Simulation summary

rhombohedral PbZnSe2 [R-3m], ε_biax = -1.2% in the (0001) plane / DFT (PBEsol) / strain perpendicular to the (0001) plane: 1.165 %
monoclinic Pb7S6Se [C2/m], -1% uniaxial deformation along [001] / DFT (r2SCAN) / lattice parameter a: 18.54 angstrom / unit-cell parameter b: 4.260 angstrom / lattice constant c: 10.29 angstrom / density ρ: 7.574 g/cm3 / average nearest-neighbor distance: 2.982 angstrom / shortest bond length from Pb to its first coordination sphere: 2.972 angstrom
Zr2S3Se [P3m1] / vdW-DF-cx / computed Eg (direct): 1.001 eV
CrMnP2S6 [C2], +1% biaxial strain in the (001) plane / rev-vdW-DF2 / largest single-site spin moment (m_max): 3.955 μ_B / strain energy Es: 1.621 meV atom⁻¹ / half-trace of the in-plane stress tensor (compression negative): 1.491 GPa
tetragonal ordered PbHf0.5Ti0.5O3 [I4mm] / MACE-MPA-0 (machine-learned potential) / volume: 13.8 Å³ per atom
cubic ordered Na0.5Li1.5S [Fd-3m] / DFT (PBE) (remark: doubtful: it includes the strain energy of another functional's geometry) / formation energy from the elements: -1.24 eV per atom
defect chalcopyrite ZnGa2Se4 / DFT (PBEsol) (remark: without LO-TO splitting) / top zone-centre optical mode: 254 cm⁻¹ [experimental value: highest zone-centre phonon 259 cm⁻¹ (room-temperature Raman)]
rhombohedral ZrNb5N6 [R32], ε_biax = +4.5% in the (10-10) plane / DFT (PBEsol) / strain energy Es: 81.16 meV atom⁻¹ / half-trace of the in-plane stress tensor (compression negative): 25.59 GPa
monoclinic MoCrBi4 [C2], +1% uniaxial deformation along [001] / DFT (PBEsol) / density of states N(E) averaged over approximately EF ± 0.4 eV: 0.814 states/eV per atom / largest single-site spin moment (m_max): 3.064 μ_B / strain energy Es: 0.651 meV atom⁻¹ / axial stress under uniaxial loading (tensile positive): 0.911 GPa
PbSnC2 [P3m1] / DFT (PBEsol) / compression modulus: 115 GPa
orthorhombic PbZrO3 [Amm2] / DFT (PBEsol) / longest Zr bond length in the first coordination shell: 2.205 angstrom
trigonal SnGe2SeTe2 [P3m1], ε_biax = +0.75% in the (0001) plane / HSE06@PBE / computed Eg (direct): 0.508 eV
monoclinic NaSc2AuO4 [C2/m], -2.4% uniaxial deformation along [100] / MACE-MPA-0 (machine-learned potential) / volume: 14.2 Å³ per atom
Sr2ScNbO6 [P4/mmm] / SevenNet-0 (machine-learned potential) / volume: 13.8 Å³ per atom
AuVO2 [R-3m] / PW91 (remark: doubtful: it relaxed to a cell whose proportions differ from the given one's by over 8%) / net magnetization: 0.27 μB/atom
cubic ordered Mg0.75Zn0.25O [Pm-3m], +3.6% [001]/[110] shear strain / PET-OMAD-S (machine-learned potential) / strain energy Es: 5.158 meV atom⁻¹ / shear stress τ: 4.807 GPa